formula  symmetry  case  measured  functional  remark  result
ordered Ge0.75Si0.25O2  C2/m  -0.8% uniaxial strain along [001]  -  DFT (r2SCAN)  -  V/N 8.9 Å^3/atom
AlN (aluminum nitride)  F-43m  -  AlN (F-43m): smallest direct gap = 5.93 eV (film, spectroscopic ellipsometry)  DFT (PBE)  -  calculated lowest direct bandgap 3.997 eV
As2GaIn5N4  P31m  -  -  SevenNet-0 (machine-learned potential)  -  V/N 19.0 Å^3/atom
CsCl-type CsAu  Pm-3m  at 1 GPa  -  DFT (PBE)  -  calculated lowest direct bandgap 1.530 eV
LaTi2SbO6  Cm  at 4 GPa  -  DFT (PBEsol)  -  V/N 11.9 Å^3/atom
MoSe4Zr  P-6m2  -  -  rev-vdW-DF2  -  calculated energy band gap 0.00 eV
MgGeN2 (magnesium germanium nitride)  P3m1  -  -  PET-OMAD-S (machine-learned potential)  -  lowest optical phonon frequency at Γ (imaginary shown as negative) 121.7 1/cm
GeO8SiZr2  I-4  -  -  PBE0@PBE  -  calculated energy band gap 6.96 eV
ordered MoS1.25Se0.75  P3m1  +1% biaxial strain in the (0001) plane  -  GFN1-xTB (tight binding)  doubtful: it relaxed to a cell whose proportions differ from the given one's by over 8%  V/N 19.0 Å^3/atom
wurtzite ZnS  P63mc  started as wurtzite  -  DFT (LDA)  doubtful: it includes the strain energy of another functional's geometry  structural energy difference relative to the P63mc form 2.63 meV atom⁻¹
alpha-PbO2-type titanium dioxide  -  +1.6% uniaxial strain along [001]  unstrained TiO2 (anatase, I41/amd): hole mass = 0.8 m_e (298 K)  optB88-vdW  -  harmonic mean of the directional hole effective masses 1.067 m0; E_strained − E_unstrained 2.154 meV atom⁻¹; axial stress under uniaxial loading (tensile positive) 4.166 GPa
MgZnSe2  R-3m  +2% uniaxial strain along [0001]  -  DFT (r2SCAN)  -  V/N 19.9 Å^3/atom
Ag3CuIn8  C222  -  -  MACE-MPA-0 (machine-learned potential)  -  formation energy per atom -0.02 eV per atom
AgNiSb2  P-3m1  -  -  DFT (LDA)  -  density of electronic states g(E) within roughly 0.2 eV on either side of the Fermi level 0.379 states/eV per atom; Fermi-surface average of v_F 7.077 10⁵ m/s
BiSbTe2  P3m1  -  -  MACE-MPA-0+D3(BJ) (machine-learned potential)  -  C44 26.37 GPa; Poisson's ratio (Voigt–Reuss–Hill average) 0.311
Mg3As2  Pn-3m  +2.4% biaxial strain in the (001) plane  unstrained Mg3As2 (Pn-3m): volume = 22.70 Å³/atom (diffraction)  SCAN  -  V/N 24.0 Å^3/atom
ordered Mg0.4Hg0.6O  Imm2  -  -  DFT (PBEsol)  -  V/N 15.0 Å^3/atom
MoSe4Te4W3  Pm  -2.4% uniaxial strain along [100]  -  rev-vdW-DF2  -  unit-cell edge length a 5.760 Å; lattice constant b 3.436 Å; lattice constant c 13.88 Å; ρ 8.917 g cm⁻³; mean NN distance 2.593 Å; shortest bond length from Se to its first coordination sphere 2.524 Å
MnNbO8Ta2  Imm2  -  -  DFT (PBEsol)  not the ground state  formation energy per atom -2.55 eV per atom
α-boron  -  -  -  AM05  -  lowest optical phonon frequency at Γ (imaginary shown as negative) 485.5 1/cm
ScPb2SbO6  P4/mmm  -  -  r²SCANh  doubtful: the step to a band edge, which was taken from another method's bands, may not hold here  calculated energy band gap 3.42 eV
Cs2HgS2  Pbam  -  -  DFT (r2SCAN)  doubtful: it includes the strain energy of another functional's geometry  formation energy per atom -1.05 eV per atom
FeMnNi3Pt3  P-4m2  -  -  MACE-MPA-0 (machine-learned potential)  -  formation energy per atom -0.25 eV per atom
Cs2K4Ni2O5  P42/mnm  -  -  PBE+U  -  V/N 21.5 Å^3/atom
SnGe3Se4  Pm  +1% uniaxial strain along [100]  -  rev-vdW-DF2  -  longest Sn–neighbour distance in the first coordination sphere 2.809 Å; average Poisson strain -0.305 %
O6ScSr2Ta  P4/mmm  -  -  DFT (PBEsol)  -  V/N 13.2 Å^3/atom
Cu2NbNi  F-43m  -  -  DFT (PBEsol)  -  formation energy per atom 0.01 eV per atom
NiPSe3 (nickel phosphorus triselenide)  R3  +1.5% biaxial strain in the (0001) plane, other dimensions held  -  rev-vdW-DF2  -  magnetization M 0.00 μB per atom
Co4GeSi3  R3  +2.25% shear strain between [0001] and [11-20]  -  DFT (PBEsol)  -  mean NN distance 2.304 Å; shortest bond length from Co to its first coordination sphere 2.283 Å; longest Co–neighbour distance in the first coordination sphere 2.786 Å
AuCl4Ga  C2/m  -  -  PBE+D3(BJ)  -  m_e* 0.44 m0
ordered Mg0.4Zn0.6Se  Cm  on the lattice of Mg2Zn3S5  -  DFT (PBE)  -  calculated lowest direct bandgap 2.055 eV
Fe3SiSn  R3m  +2% biaxial strain in the (0001) plane, other dimensions held  -  DFT (PBE)  -  density of electronic states g(E) within roughly 0.2 eV on either side of the Fermi level 0.612 states/eV per atom; spin polarisation in the vicinity of the Fermi level 0.38 %; maximum local spin moment 2.076 μ_B; mean in-plane normal stress in the tension-positive convention 5.979 GPa